- L12 TiRh₃, uniaxial strain ∥ [111]: -1.5%: BEEF-vdW average volume per atom 14.3 Å^3/atom; vs expt.: unstrained TiRh3 (Pm-3m): volume = 13.96 Å³/atom (diffraction)
- Cu₃AsSe₃S (No. 160): HSE12 average volume per atom 20.7 Å^3/atom